[LAK] SrLa2HfO6 [R-3]: volume = 16.1 Å³ per atom
[EAM (force field)] Pt3Pd7 [Amm2]: volume = 14.7 Å³ per atom
[PET-OMat-S (machine-learned potential)] AuSbAs [P213, cubic]: volume = 23.3 Å³ per atom
[r2SCAN] Hf2SiGeO8 [Pmma, orthorhombic]: volume = 10.5 Å³ per atom
[GFN1-xTB (tight binding)] B2NAs [Cm]: volume = 9.9 Å³ per atom
[rev-vdW-DF2] Ti2Ta2Nb2C3 (titanium tantalum niobium carbide) [C2/m, monoclinic]: volume = 13.7 Å³ per atom
[PBEsol] stannite copper zinc tin sulfide, [110] axis strained uniaxially by +1.5%: volume = 19.5 Å³ per atom [observed: unstrained Cu2ZnSnS4 (I-4): volume = 20.02 Å³/atom (293 K, diffraction)]
[PBEsol] NbCrW [P-4m2]: volume = 15.4 Å³ per atom